Compound	Symmetry	System	Method	Remark	Volume per atom [Å³ per atom]	lab value
MgNi2Al intermetallic	P4/mmm, tetragonal	-	DFT-r2SCAN	-	12.7	-
Nb2VMo intermetallic	C2, monoclinic	-	DFT-HSE06	-	16.1	-
GaAlP2	P-4m2	at 4.5 GPa	TM	-	19.3	-
alpha-cristobalite SiO2	P41212	-	TM	-	13.2	volume = 14.27 Å³/atom (diffraction)
barium molybdenum ruthenium arsenide (BaMoRuAs2)	I-4m2, tetragonal	-	DFT-r2SCAN	-	22.1	-
Sn3AsO4F3	R3, rhombohedral	-	vdW-DF2	-	19.8	-
zirconium titanium tantalum silicide (ZrTiTa2Si2)	I4mm, tetragonal	-	HSEsol	-	17.0	-
TiFeO3	Amm2	-	TM	-	11.7	TiFeO3 (R-3): volume = 10.53 Å³/atom (diffraction)
La2Co5PtAl4 intermetallic	Cmmm, orthorhombic	-	DFT-r2SCAN	doubtful	16.1	-
tin molybdenum oxide (SnMoO4)	I41md, tetragonal	-	MACE-MPA-0 (machine-learned potential)	not the ground state	12.5	-
indium telluride (InTe)	R-3m, rhombohedral	-	rev-vdW-DF2	-	36.5	InTe (Fm-3m): volume = 29.22 Å³/atom (diffraction)
TiRb2Br4Cl2	I4/mmm, tetragonal	-	DFT-PBEsol	-	30.0	-
GaSc3Se3Te3	Pm	-	rVV10	-	28.4	-
scandium aluminum nitride (ScAl4N5)	I-4m2, tetragonal	-2.25% uniaxial strain along [100]	PET-MAD-S 1.6+D3(BJ) (machine-learned potential)	-	10.9	-
BaRh3B2	P6/mmm	+1% biaxial strain in the (0001) plane	DFT-PBEsol	-	13.9	-
scandium selenide (Sc2Se3)	R-3, rhombohedral	-	r²SCAN-L	-	24.5	-
Cd4SSe2Te	R3m, rhombohedral	-	PET-OMat-S (machine-learned potential)	-	30.4	-
4H-SnS2	P63mc	-	rVV10	-	23.7	-
Mg2SeTe	R3m, rhombohedral	-2.4% biaxial strain in the (0001) plane	DFT-PBEsol	-	28.8	-
SrRh2SiAs	I4mm	-	DFT-HSE06	-	18.1	-
CdZnHgMgTe4	Cm, monoclinic	-	DFT-PBEsol	-	32.4	-
CdCaAsH	P63mc, hexagonal	+0.5% uniaxial strain along [11-20]	B1WC	-	19.7	-
Ag5Al intermetallic	P4/mmm, tetragonal	at 6 GPa	PET-MAD-S 1.6 (machine-learned potential)	-	16.0	-
Na2GeMoN4	I-4	-	SOGGA	-	14.1	-
CaLiTeI	R3m, rhombohedral	-	PET-OMat-S+D3(BJ) (machine-learned potential)	-	38.1	-
LuBrI2	P21/m, monoclinic	+0.75% biaxial strain in the (010) plane	HSE06+D3(BJ)	-	34.6	-
InCuSSe	I212121, orthorhombic	-1.5% uniaxial strain along [001]	DFT-HSE06	-	23.1	-
LaYO4	Cm	-	r²SCAN+D3(BJ)	-	14.0	-
BaSr2CaS4	P2/m	-	r²SCAN+D3(BJ)-ATM	-	27.6	-
hafnium tin sulfide (Hf3SnS8)	P2, monoclinic	-	MS-B86bl	-	22.4	-
ZnSiO3	R3c, rhombohedral	-	MS-PBEl	doubtful: the cell isn't fully relaxed	8.6	ZnSiO3 (C2/c): volume = 11.05 Å³/atom (diffraction)
V-phase AlSc2Si2	-	-	DFT (LDA)	-	16.5	-